First-principles data

HSE06+D3(BJ) run on CO2 (space group C2/c), at 1.5 GPa finished: volume = 14.1 Å3/atom; vs measured: CO2 (Pa-3) at ambient pressure: volume 14.82 Å³/atom (150 K, diffraction)
DD-r2SCANH run on TaYN₂O (space group Fmmm) finished: theoretical minimum direct band gap = 1.776 eV; vs measured: TaYN2O (alloy, Pnma): band gap 2.1 eV (diffuse reflectance)
DFT (PBEsol) run on NaO₂Cl (space group C2/c) (remark: doubtful) finished: directionally averaged hole effective mass (harmonic mean) = 4.121 m_0
HISS run on CSe₂ (space group Cmce) finished: theoretical minimum direct band gap = 3.493 eV
DFT (r2SCAN) run on K2NiF4-type Ca₂GeO₄ finished: me* = 0.44 m_0
DFT (PBEsol) run on Hf₂CSe (space group P6₃/mmc) finished: single-crystal elastic constant C33 = 334.8 GPa, single-crystal elastic constant C44 = 149.6 GPa, ν_VRH = 0.214, isotropic aggregate VP = 5.345 km s⁻¹, polycrystalline shear wave velocity = 3.224 km s⁻¹, elastic Debye temperature θD = 426.5 K
DFT (r2SCAN) run on Fe2Cu4SeS3 (space group Cm), on the lattice of Fe2Pd4SeS3 finished: nearest-neighbor distance averaged over all atoms = 2.277 Å, average of the 10 shortest interatomic distances from the Cu site = 2.715 Å
MACE-MPA-0 (machine-learned potential) run on Mo₂Cr₄W (space group R3̄m) (remark: without LO-TO splitting) finished: highest phonon wavenumber at q = 0 (without LO–TO splitting) = 271 cm-1
DFT (r2SCAN) run on Al₄Cu₂Ag (space group R3̄m), under an applied pressure of 4 GPa finished: density of states within about 0.2 eV of the Fermi energy = 0.259 states/eV per atom
HSE06+D3 run on C2H4P4 (space group Cc) finished: volume = 17.7 Å3/atom
hybrid DFT (HSE06) run on ordered In₀.₄Al₀.₂Ga₀.₄P₀.₈As₀.₂ (space group Cm), [100] axis strained uniaxially by -2.4% finished: cell length a = 20.31 Å, lattice constant b = 4.014 Å, cell length c = 5.737 Å, ρ = 4.384 g/cm^3, nearest-neighbor distance averaged over all atoms = 2.397 Å, shortest In–neighbor distance in the first coordination shell = 2.525 Å
rVV10 run on Bi2OS2 (space group P4/nmm) finished: formation enthalpy = -0.83 eV per atom
DFT (PBEsol) run on ordered Al₂S₀.₅Se₂.₅ (space group C2/m) finished: formation enthalpy = -0.77 eV per atom
hybrid DFT (HSE06) run on Sc5AgS8 (space group F-43m), +0.5% biaxial strain in the (111) plane finished: theoretical minimum direct band gap = 2.439 eV, E(ε) − E(0) = 0.319 meV/atom, mean in-plane normal stress in the tension-positive convention = 0.577 GPa
PET-OMat-S (machine-learned potential) run on ordered Cd₀.₅Hg₀.₅S (space group Pna2₁), (001) biaxial strain, ε = +0.75% finished: volume = 26.8 Å3/atom
DFT (PBEsol) run on Tl3CdBi (space group P21/m) finished: G_VRH = 8.55 GPa, E_VRH = 23.88 GPa, ν_VRH = 0.396, isotropic aggregate VP = 2.116 km s⁻¹, polycrystalline shear wave velocity = 0.877 km s⁻¹, elastic Debye temperature θD = 97.38 K
DFT (PBEsol) run on Ti2SiGe (space group Pmmm), +1.5% shear strain between [001] and [100] finished: density of states within about 0.2 eV of the Fermi energy = 0.594 states/eV per atom, average vF = 3.703 10⁵ m/s, E(ε) − E(0) = 0.670 meV/atom, tangential stress = 0.977 GPa
DFT (r2SCAN) run on La₄GeP₂Se (space group P2/m) finished: cell length a = 7.512 Å, lattice constant b = 4.313 Å, cell length c = 7.521 Å, ρ = 5.550 g/cm^3, nearest-neighbor distance averaged over all atoms = 3.034 Å
HSE06+D3(BJ) run on TaW3S4Se4 (space group Imm2), -1.6% biaxial strain in the (010) plane finished: density of states within about 0.4 eV of the Fermi energy = 0.219 states/eV per atom, E(ε) − E(0) = 8.843 meV/atom, mean in-plane normal stress in the tension-positive convention = -5.022 GPa
rev-vdW-DF2 run on Bi₂NiMn₆ (space group P6̄2m), (101̄0) biaxial strain, ε∥ = -3%, ε⊥ = 0 (remark: doubtful) finished: spin polarization near the Fermi level = 23.99 %
BEEF-vdW run on Cu₂GeSeTe₂ (space group Cmc2₁) (remark: doubtful: it includes the strain energy of another functional's geometry) finished: formation enthalpy = -0.10 eV per atom
DFT (PBEsol) run on ordered Ga₀.₅Al₀.₅P (space group P3m1), (0001) biaxial strain, ε∥ = +2%, ε⊥ = 0 (remark: without LO-TO splitting) finished: highest phonon wavenumber at q = 0 (without LO–TO splitting) = 413 cm-1
hybrid DFT (HSE06) run on PdFe₅ (space group P3̄m1) finished: magnetization M = 2.49 μB per atom
PBEsol+D3 run on ordered Cs₀.₅K₀.₅ZnAs (space group P3̄m1) finished: me* = 0.06 m_0
PBEsol+D3(BJ) run on SnZnO₃ (space group R32) (remark: without LO-TO splitting) finished: highest phonon wavenumber at q = 0 (without LO–TO splitting) = 643 cm-1
PBEsol+SOC run on ReF₆ (space group R3̄), under an applied pressure of 4 GPa finished: magnetization M = 0.13 μB per atom
mBJ run on RbAlSe2O8 (space group P-3m1) finished: theoretical minimum direct band gap = 5.364 eV
WC run on Zn₃Li₄ (space group P6/mmm) finished: formation enthalpy = -0.15 eV per atom
PET-MAD-S 1.6 (machine-learned potential) run on Cu2Zn2SSe3 (space group Cmmm) finished: volume = 17.1 Å3/atom
r2SCAN+D3(BJ) run on H₃PO₄ (space group Cm) finished: me* = 0.50 m_0
hybrid DFT (HSE06) run on LuLiS₂ (space group R3̄m), (0001) biaxial strain, ε = -4.5% finished: theoretical band-gap energy = 2.48 eV
DFT (PBEsol) run on MgIn2SiO6 (space group R-3) finished: low-frequency dielectric constant = 21.7